Computed values

Calculations on CaZr$_{2}$F$_{10}$ in C2/c with r2SCAN (remark: has imaginary modes) yield a maximum imaginary frequency in the phonon spectrum (given as negative) of -22 cm^-1, a maximum phonon frequency of 643 cm^-1 and a frequency of the uppermost LO branch as q → 0 of 643 cm^-1. Calculations on Ba₂IrNbO₆ in Fm3̄m (T/K = 600) with r2SCAN yield a cubic anharmonicity of the forces at classical thermal amplitudes as a percentage of the harmonic term of 21, a percentage contribution of four-phonon processes to the scattering of heat-carrying phonons of 7 and a percentage of κ$_{lat}$ carried by phonon coherences of 10. With r2SCAN + SOC, we obtain for conduction-band electrons in calcium pyroniobate in C2/m a Seebeck coefficient α for a doping density of 1e+18/cm³ at 900 K of -808 uV/K, a Seebeck coefficient α for a doping density of 1e+19/cm³ at 900 K of -610 uV/K, a Seebeck coefficient α for a doping density of 1e+20/cm³ at 900 K of -411 uV/K and a Seebeck coefficient α for a doping density of 1e+21/cm³ at 900 K of -211 uV/K. Calculations on indium tantalate in Pnc2 with r2SCAN yield an atomic volume of 12.1 A^3/atom. Experimentally, InTaO4 (P2/c) has a volume of 11.98 Å³/atom (diffraction). Calculations on tin monoselenide in P2$_{1}$/m (at 300 K) with r2SCAN+rVV10 yield a cubic anharmonicity of the forces at classical thermal amplitudes as a percentage of the harmonic term of 24, a percentage contribution of four-phonon processes to the scattering of heat-carrying phonons of 15 and a percentage of κ$_{lat}$ carried by phonon coherences of 7. With r2SCAN, we obtain for InGaS3 in P61 a single-axis rms displacement u$_{rms}$ (In, 0 K) of 0.042 angstrom, a single-axis rms displacement u$_{rms}$ (Ga, 0 K) of 0.045 angstrom and a single-axis rms displacement u$_{rms}$ (S, 0 K) of 0.053 angstrom. With r2SCAN, we obtain for BiRhO3 in Pnma a computed electronic band gap of 0.64 eV. Measurements on it find a band gap of 1.3 eV (powder, diffuse reflectance). With r2SCAN+rVV10, we obtain for In$_{5}$As$_{3}$Se$_{3}$ in Pmm2 (remark: without LO-TO splitting) a highest Γ-point phonon frequency of 242 cm^-1. With r2SCAN, we obtain for CaAlTaO5 in C2/c a pressure coefficient dω/dp of the highest optical phonon of 5.4 cm-1/GPa, a Grüneisen parameter of the highest-frequency mode of 0.64, a lowest mode Grüneisen parameter γ$_{i}$, excluding modes below 50 cm-1 of -7.1 and a B$_{0}$ of 112 GPa. With HSE06 + SOC, we obtain for conduction-band electrons in Ca$_{3}$BiAs in Pmmn a (S²σ/τ)_max at T = 300 K of 15 ×10¹⁰ W/(m K² s), a (S²σ/τ)_max at T = 600 K of 36 ×10¹⁰ W/(m K² s) and a (S²σ/τ)_max at T = 900 K of 55 ×10¹⁰ W/(m K² s). With r2SCAN, we obtain for Ag$_{2}$GeS$_{3}$ in Cmc2$_{1}$ a hole Fröhlich mass of 0.97 m₀ and a Fröhlich-model mass m* of conduction electrons of 0.18 m₀. With r2SCAN, we obtain for SrPdVO$_{5}$ in P$\bar{1}$ (at 300 K) a phonon frequency at which cumulative κ$_{lat}$ reaches 50% of the total of 56 cm^-1 and a phonon frequency at which cumulative κ$_{lat}$ reaches 90% of the total of 209 cm^-1.